PbVO3Cl (Pnma): theory against experiment

Band gap
- calculated, mBJ, on the r2SCAN+rVV10 structure: 2.59 eV
- calculated, r²SCAN: 2.41 eV
- calculated, PBE0: 4.19 eV
- calculated, r2SCAN with spin-orbit coupling, on the r2SCAN+rVV10 structure: 2.27 eV
- calculated, CAM-B3LYP, on the r2SCAN+rVV10 structure: 6.08 eV
- calculated, GGA-PBE: 2.26 eV
- calculated, LC-ωPBE, on the r2SCAN+rVV10 structure: 8.26 eV
- calculated, HSE: 3.18 eV
- calculated, HSEsol: 3.25 eV
- calculated, LDA: 1.83 eV
- calculated, LAK: 2.65 eV
- calculated, PBEsol with its own U and V, on the r2SCAN+rVV10 structure: 3.29 eV
- calculated, r2SCAN+rVV10, corrected for spin-orbit coupling: 2.26 eV
- calculated, LAK, on the r2SCAN+rVV10 structure: 2.45 eV
- expt.: 2.25 eV (powder, diffuse reflectance)